DFT results

Experimentally, InF3 (R-3c) has a volume of 15.19 Å³/atom (diffraction). With PET-OMATPES (a learned potential that was trained on r²SCAN), at its own relaxed structure and not DFT's, we obtain for InF3 (R-3c, #167) a volume of 14 Å³ per atom.